Measurements on unstrained Fe (Im-3m) find a band gap of 0 eV (a metal, no gap). At the r2SCAN level, hcp Fe (+0.75% shear, axes [0001] and [11̄00]) shows a computed band gap of 0.00 eV.
According to HSE06, SrLaNi₄ intermetallic [F4̄3m] has a computed band gap of 0.00 eV.